Calculated properties

crystal  symmetry  system  theory  calculated band gap [eV]  experimental value
Au1 Ba1 In1  P6̄m2  at the lattice parameters of BaPdIn  HSE06  0.00  -
Al1 As1 In1 P1  P222₁  -  LAK  2.01  -
Fe2 Os1 P8 Ru1  C2/m  uniaxial strain ∥ [001]: -1%  PBEsol  0.29  -
Au1 Ga1 Ta2  Cmm2  -  HSEsol+SOC  0.00  -
tantalum monophosphide  R3m  -  WC  0.00  TaP (I41md): band gap = 0 eV (metallic, no gap)
γ-trisilicon tetranitride  -  -  HSE06  4.77  band gap = 4.8 eV (cubic spinel, powder, soft X-ray absorption and emission spectroscopy)
Ga2 S3 Te1 Tl2  P3m1  P = 0.5 GPa  r2SCAN+D3(BJ)  0.36  -
C1 Hf3 N3 Ti1  P4/mmm  -  HISS  0.00  -
MgCu2GeTe3Se  Cm  -  r2SCAN  0.37  -
N1 Nd3 Sn1  Pm3̄m  -  AM05+U+SOC  0.00  -
Au1 Pd3  Pmm2  -  LDA  0.00  -
GeSn3O4  Amm2  -  r2SCAN  0.31  -